Q: What does HSEsol give for Be2Mg3Se2Te3 in R3m?
A: The calculated band gap is 2.18 eV.

Q: What does DD-RSH-CAM give for scheelite-type yttrium vanadate?
A: The calculated band gap is 5.80 eV.
In the lab, YVO4 (I41/amd) shows a band gap of 3.8 eV.

Task: estimate the M05-2X result for Pb₅HgSSe₅ in R3, rhombohedral.
Answer: calculated band gap 3.31 eV

Q: What does hybrid DFT (HSE06) give for ordered Cd₀.₆₂₅Mg₀.₃₇₅Se₀.₇₅Te₀.₂₅ in R3m, rhombohedral?
A: The calculated band gap is 1.05 eV.

Q: What does HISS give for Mg2HfPb in P4/mmm?
A: The calculated band gap is 0.00 eV.

Task: estimate the hybrid DFT (HSE06) result for gallium orthotantalate in P2₁2₁2, orthorhombic.
Answer: calculated band gap 4.43 eV
In experiments on GaTaO4 (P2/c), the band gap is 4.61 eV (powder, diffuse reflectance).

Task: estimate the r2SCAN+rVV10 result for PbS3 in P21/m (at 3 GPa) (remark: doubtful: the gap is so narrow that the bands may be crossed or inverted).
Answer: calculated band gap 0.06 eV

Task: estimate the hybrid DFT (HSE06) result for Cd3Mg2S4Se in Imm2.
Answer: calculated band gap 1.36 eV

Q: What does DFT (r2SCAN) give for VGeO₄ in Pmmn, orthorhombic?
A: The calculated band gap is 0.76 eV.

Task: estimate the vdW-DF3-opt1 result for HfZrAg4 in Immm.
Answer: calculated band gap 0.00 eV

Q: What does DFT-LDA give for Pt₂Te₃ in R3̄m, rhombohedral?
A: The calculated band gap is 0.00 eV.

Q: What does HISS give for Sr2Pd3CuBi4 in P-4m2 (-2.4% uniaxial strain along [100], other dimensions held)?
A: The calculated band gap is 0.00 eV.